CI₃F (No. 62) (lattice parameters set to CBr₃F values) was studied in PBEsol+D3(BJ), where its calculated VBM–CBM gap equals 1.19 eV. When unstrained UNi2In (MnCu2Al type, Fm-3m) is measured, the band gap is 0 eV (a metal, no gap). Heusler UNi₂In (+3.6% biaxial strain in (001), no Poisson relaxation) was studied in HSE06, where its calculated VBM–CBM gap equals 0.00 eV. Sc₄SbTe₄ (No. 12) (-2% strain applied along the [001] axis) was studied in HISS, where its calculated VBM–CBM gap equals 0.00 eV. K2NaTa3O9 (P-3m1) was studied in HSE06, where its calculated VBM–CBM gap equals 3.57 eV. Within r²SCAN+rVV10, NbMo₃C₄ (No. 42) is found to have a calculated VBM–CBM gap of 0.00 eV. Within HSE06, Mn₃Co₂PtIr₂ (No. 42) (remark: not the ground state) is found to have a calculated VBM–CBM gap of 0.00 eV. Ta₃Ir₂ (No. 123) was studied in HSE06, where its calculated VBM–CBM gap equals 0.00 eV. Sc₃Ni₂Ag (No. 123) (biaxially strained by -2.4% in the (100) plane) was studied in PBEsol+DMFT, where its calculated VBM–CBM gap equals 0.00 eV. CdMnGe (No. 129) (lattice parameters set to CdMnSi values) was studied in HSE06, where its calculated VBM–CBM gap equals 0.00 eV. Within HISS, Sc₈Pt₄Cu₂ZnCd (No. 10) is found to have a calculated VBM–CBM gap of 0.00 eV. Within DD-r²SCANH, YGaO₃ (No. 221) (lattice parameters set to LaGaO₃ values) is found to have a calculated VBM–CBM gap of 4.78 eV. Within PBEsol, Sc4PdAu2Ga (R-3m) is found to have a calculated VBM–CBM gap of 0.00 eV. C₂₂H₁₅Cl₂O₆P (No. 1) was studied in rVV10, where its calculated VBM–CBM gap equals 3.34 eV. Within evGW0@r²SCAN, LiLa₂AuO₂Te₂ (No. 115) is found to have a calculated VBM–CBM gap of 2.61 eV. Within B1WC, PbTi₃O₇ (No. 11) is found to have a calculated VBM–CBM gap of 3.23 eV. Within HSE06, Sc5Pt4Sn (P4/mmm) (+2.4% uniaxial strain along [100]) is found to have a calculated VBM–CBM gap of 0.00 eV. In the lab, ZrPd2Al (Heusler, Fm-3m) shows a band gap of 0 eV (a metal, no gap). ZrPd₂Al (No. 194) was studied in HSE06, where its calculated VBM–CBM gap equals 0.00 eV. Within r²SCAN+rVV10, Ti₂PtTe₆ (No. 12) (at p = 6 GPa) is found to have a calculated VBM–CBM gap of 0.00 eV. Experiment gives CuCNS (R3m) a band gap of 3.6 eV (beta, hexagonal (rhombohedral), powder, UV-visible absorption). Within GLLB-SC, 3R beta-CuCNS is found to have a calculated VBM–CBM gap of 4.11 eV. ZrVSi₂O₇ (No. 5) (ferromagnetic) was studied in HSE06, where its calculated VBM–CBM gap equals 2.85 eV. NbMn2Fe (P4/mmm) was studied in r2SCAN (remark: doubtful: it relaxed to a cell whose proportions differ from the given one's by over 8%), where its calculated VBM–CBM gap equals 0.00 eV. Within LDA, Mg2In4AlZnSn4 (I222) (-1.5% biaxial strain in the (010) plane) is found to have a calculated VBM–CBM gap of 0.00 eV. Within MS-PBEl, Ag₃VF₇ (No. 8) (lattice parameters set to Ag₃MnF₇ values) is found to have a calculated VBM–CBM gap of 0.00 eV. Within HSE06, MgBeCd₄Se₆ (No. 156) (lattice parameters set to MgBeZn₄Se₆ values) is found to have a calculated VBM–CBM gap of 2.21 eV.